| Compound | Space group | System | Functional | Remark | Result | measured |
|---|---|---|---|---|---|---|
| BaCrV₂O₈ | P3̄m1 | - | r2SCAN | - | density of states within about 0.4 eV of the Fermi level 0.275 states/eV per atom; spin polarisation near the Fermi level 99.43 %; largest spin moment on one atom 2.048 μB | - |
| Y₈C₂BiPb₃ | Amm2 | +0.8% equibiaxial strain in (001) | HSE12s | - | density of states within about 0.4 eV of the Fermi level 0.399 states/eV per atom | - |
| VFeAs₂ | Pmc2₁ | spin-parallel state | HSE06 | - | computed band gap 0.0 eV | - |
| Mg2GdLi | I4/mmm | - | r2SCAN | - | bulk modulus 31 GPa | - |
| Pb₃Sn₃S₄Se₂ | P3m1 | uniaxially strained by -2% along [112̄0] | HSE06 | - | uniaxial stress, positive in tension -1.064 GPa | - |
| Ti2FeIr2PdTl2 | P-4m2 | - | PET-OMat-S (machine-learned potential) | - | volume 16 Å³ per atom | - |
| Ca₂Zn₂GeSn | P6̄m2 | - | HSE06 | - | volume 24 Å³ per atom | - |
| Pb₃CdSe₄ | I4/mmm | I4mm ordering | GFN1-xTB (tight binding) | - | energy relative to the P4/mmm order -14.70 meV/atom | - |
| K₂SnI₆ | P2₁/c | - | PET-OMat-S (machine-learned potential) | - | formation energy -1.0 eV per atom | - |
| ordered Y₂Te₀.₇₅Se₀.₂₅ | Amm2 | - | HSE06 | - | density of states within about 0.4 eV of the Fermi level 0.608 states/eV per atom | - |
| Sr₂NiTeO₆ | I4/m | - | PBEsol | not the ground state | volume 12 Å³ per atom | Sr2NiTeO6 (C2/m): volume = 12.33 Å³/atom (diffraction) |
| Na₃NO₃Se | R3c | lattice parameters set to Ag₃NO₃Se values | PBEsol | - | shear modulus (Hill average) 14.25 GPa; Young's modulus (Hill average) 37.56 GPa; elastic constant C11 40.52 GPa; elastic constant C12 24.21 GPa; elastic constant C13 29.49 GPa | - |
| W₂Ta₂C₃ | C2/m | - | HSE06 | without LO-TO splitting | highest zone-center phonon frequency 747 cm⁻¹ | - |
| TiMo₂Se₆ | P3m1 | under +5.4% shear between [11̄00] and [112̄0] | r2SCAN+D3(BJ) | - | computed band gap 0.0 eV | - |
| Ba₂BiSbO₆ | Cm | - | PBEsol | doubtful | extinction coefficient at 589 nm 0.614 | - |
| Mg2Y3 | P4/mmm | at 1.5 GPa | MEAM (force field) | - | volume 27 Å³ per atom | - |
| RbCuCrTe₂ | I4̄m2 | - | MS-PBEl | - | computed band gap 0.0 eV | - |
| Mg2Ni2Al | Immm | +4.5% shear strain between [001] and [100] | r2SCAN | - | mean distance to the nearest neighbour 2.480 Å; shortest distance from Al to its first shell of neighbours 2.346 Å; longest distance from Al to its first shell of neighbours 2.346 Å | - |
| La2AsN | R-3m | - | PBEsol | - | volume 23 Å³ per atom | - |
| Mg₃La₃Pt₂Pd | P6̄2m | - | PET-OMat-S (machine-learned potential) | without LO-TO splitting | highest zone-center phonon frequency 252 cm⁻¹ | - |
| Ga₄Al₄Se₇S | P3m1 | at p = 3 GPa | LDA | - | computed smallest direct gap 1.096 eV | - |
| VW₃Se₈ | Pmm2 | - | r2SCAN+D3(BJ) | - | density of states within about 0.4 eV of the Fermi level 0.279 states/eV per atom | - |
| Sc2Hf6AsP3 | Amm2 | - | PET-OMAD-S (machine-learned potential) | - | formation energy -0.9 eV per atom | - |
| CaCoSn₂ | P4/nmm | at p = 6 GPa | HSE06 | doubtful: the cells may be in different spin or electronic states, so their differences needn't come from the stated change | volume 21 Å³ per atom | - |